DFT results

At the PBE level, monoclinic ordered Sn$_{0.5}$Si$_{0.5}$O$_{2}$ (space group P2$_{1}$/c, monoclinic) shows a calculated band gap of 1.88 eV. According to LDA, skutterudite rhodium triantimonide (+2.4% isotropic strain within the (001) plane) has a calculated band gap of 0.00 eV. Experimentally, unstrained Cu2O (cuprite, Pn-3m) has a band gap of 2.1 eV. At the PBE+D3(BJ) level, cubic cuprous oxide (Cu$_{2}$O) (space group Pn-3m, cubic) (applied [001]–[110] shear of +4.5%) shows a calculated band gap of 0.46 eV. At the r²SCAN level, trigonal tantalum niobium molybdenum carbide (Ta$_{2}$NbMoC$_{2}$) (space group P3m1, trigonal) shows a calculated band gap of 0.00 eV. According to PBEsol, tetragonal strontium tin nitride (SrSnN$_{2}$) (space group P4/nmm, tetragonal) (under 20 GPa) has a calculated band gap of 0.84 eV. At the PBE level, an isolated sheet of PbGeO$_{2}$ shows a calculated band gap of 2.40 eV. According to HSE06, NaNO3 (space group R32) (+4.5% shear strain between [1-100] and [0001]) has a calculated band gap of 4.86 eV. In experiments on PbS (Fm-3m), the band gap is 0.42 eV (NaCl type). According to HSE06, B1 lead sulfide has a calculated band gap of 0.95 eV. According to HSE06@PBE, orthorhombic W$_{2}$TeO$_{9}$ (space group Cmmm, orthorhombic) (under 2.5 GPa) has a calculated band gap of 2.27 eV. According to LDA, TaTiS2Se2 (space group P-6m2) has a calculated band gap of 0.00 eV. At the r2SCAN+rVV10 level, monoclinic ZrVSe$_{2}$Te$_{2}$ (space group Pm, monoclinic) shows a calculated band gap of 0.00 eV. At the r²SCAN level, A15 Mo3Sn (space group Pm-3n) shows a calculated band gap of 0.00 eV. In experiments on BN (P-6m2), the optical gap is 6.04 eV (deep-UV cryogenic micro-photoluminescence of the exciton). At the PBE0@PBE level, hexagonal boron nitride (BN) (space group P-6m2, hexagonal) shows a calculated band gap of 6.37 eV. Experiment gives Ta2O5 (phase not stated) a band gap of 4.0 eV. At the mBJ level, Ta2O5 (space group Pmm2) shows a calculated band gap of 3.43 eV. When AlSb (F-43m) is measured, the band gap is 1.6 eV. According to LDA, B1 aluminum antimonide has a calculated band gap of 0.00 eV. Measurements on AlAs (zincblende, F-43m) find a band gap of 2.15 eV (300 K, indirect, excitonic gap, photoluminescence). According to HSE06@PBE, wurtzite aluminum arsenide has a calculated band gap of 2.41 eV. At the TPSS level, rhombohedral iridium cobalt silicide (IrCo$_{3}$Si$_{4}$) (space group R3, rhombohedral) shows a calculated band gap of 0.00 eV. According to LDA, trigonal Hg$_{6}$SSe$_{4}$Te (space group P3m1, trigonal) (in the unit cell of Cd$_{6}$SSe$_{4}$Te) has a calculated band gap of 0.00 eV. Measurements on MgAg (Pm-3m) at ambient pressure find a band gap of 0 eV (metallic, no gap). According to SCAN, B2 MgAg (space group Pm-3m, cubic) (under 4 GPa) has a calculated band gap of 0.00 eV. Experiment gives HfSiO4 (amorphous) a band gap of 6.0 eV. According to LAK, cubic hafnium silicate (HfSiO$_{4}$) (space group F-43m, cubic) has a calculated band gap of 4.86 eV. According to TPSS, cubic ordered Mg$_{0.5}$Zn$_{0.5}$Co$_{2}$O$_{4}$ (space group F-43m, cubic) has a calculated band gap of 1.08 eV. According to LAK, rhombohedral titanium niobium tantalum carbide (Ti$_{2}$NbTa$_{2}$C$_{5}$) (space group R3m, rhombohedral) (under uniaxial strain of -1% in the [0001] direction) has a calculated band gap of 0.00 eV. As measured, WSSe (P3m1) has an optical gap of 1.89 eV (film, 1 layer, 4 K, reflectance contrast and photoluminescence). According to GW (G0W0 from PBE), trigonal WSSe (space group P-3m1, trigonal) (applied [1-100]–[11-20] shear of +3%) has a calculated band gap of 1.12 eV. According to LDA, rhombohedral bismuth iron aluminum oxide (Bi$_{2}$FeAlO$_{6}$) (space group R3, rhombohedral) (+1.5% biaxial strain parallel to (0001), zero out-of-plane strain) has a calculated band gap of 1.00 eV.